* ScOBr (Pmmn): derived from perturbation theory for the dielectric response (r2SCAN) Δn (in-plane) 0.214
* intermetallic La₅Pt₂ (C2/c): PBEsol magnetic moment per atom 0.0 μB/atom
* MgBi₂GeTe₅ (P3m1): HSE06 calculated direct gap Eg^dir 1.43 eV
* ZnSiB2O6 (P2): r2SCAN magnetic moment per atom 0.0 μB/atom
* platinum tin selenide Pt₇Sn₃Se₁₂ (Pm): r2SCAN density 8.29 g/cm^3, signed distance to the hull of all other phases (positive above) 40 meV atom⁻¹, cohesive energy 4.12 eV/atom
* NaCaInSb2 (Cmc21): HSE06 magnetic moment per atom 0.0 μB/atom
* thallium indium telluride TlInTe₂ (R3̄m): r2SCAN density 7.26 g/cm^3, signed distance to the hull of all other phases (positive above) 80 meV atom⁻¹, cohesive energy 2.67 eV/atom, total density of states (TDOS) at EF 0.09 per eV per atom
* KScTe2 (R-3m): r2SCAN+rVV10 (remark: without LO-TO splitting) highest optical phonon frequency at Γ 243 1/cm
* hafnium zinc silicide Hf₄ZnSi (P4/mcc): LDA atomic volume 18 Å^3/atom
* MgGeO₃ (R3̄c): HSE06 atomic volume 9 Å^3/atom [measured: MgGeO3 (C2/c): volume 10.88 Å³/atom (293 K, diffraction)]
* sodium cadmium phosphide NaCdP (P4/nmm): r2SCAN+rVV10 with independent particles and HSE06's gap, at long wavelengths long-wavelength birefringence in the independent-particle approximation 0.164, index of refraction n(λ → ∞) at the independent-particle level 3.03
* RaHfSeS2 (Ima2): HSE06 calculated band gap Eg 1.5 eV
* Ti2FeNi (Fm-3m): PBE magnetic moment per atom 0.0 μB/atom
* ZnSi₂As₂ (P222₁): r2SCAN magnetic moment per atom 0.0 μB/atom
* copper zinc aluminum sulfide CuZn₂AlS₄ (I4̄2m): r2SCAN magnetic moment per atom 0.0 μB/atom
* Ta₂TbSbO₈ (C2): r2SCAN density 8.45 g/cm^3
* Na₂HfO₆H₆ (R3̄): r2SCAN+rVV10 ferroelectric double-well depth 0.0 meV atom⁻¹, polarisation reversal barrier 0.0 meV atom⁻¹
* cesium lead bismuth telluride Cs₂PbBi₂Te₅ (R3m): r2SCAN+rVV10 static dielectric constant κ 36
* barium platinum telluride Ba₂PtTe (R3̄m): r2SCAN+rVV10 atomic volume 37 Å^3/atom
* ordered Rb₀.₅Na₀.₅GeI₃ (R3): r2SCAN calculated band gap Eg 2.2 eV
* silver copper gallium selenide AgCuGa₂Se₄ (I4̄): r2SCAN effective hole mass mh* along the direction of largest mass 0.92 m0, vertical energy spacing from the valence band edge to the next band below 0.16 eV, smallest vertical gap to the next band up among states near the conduction band edge 1.81 eV, smallest energy separation to the next band among states near the valence band maximum 0.08 eV, average effective mass of the heavier carrier 0.70 m0
* B2 RbF: r2SCAN+rVV10 calculated band gap Eg 7.4 eV [measured: RbF (Fm-3m): optical gap 9.5 eV (lowest absorption peak)]
* Ti₉Sr₇P₄O₁₆ (I4mm): r2SCAN maximum on-site magnetic moment 0.30 μB, spontaneous magnetization 0.00 T, magnitude of the spin polarisation of the Fermi-level density of states 0.0 %, FM stabilisation energy against the most favourable competing order -14 meV per magnetic atom
* intermetallic TaVTc₂ (Fm3̄m): r2SCAN atomic volume 15 Å^3/atom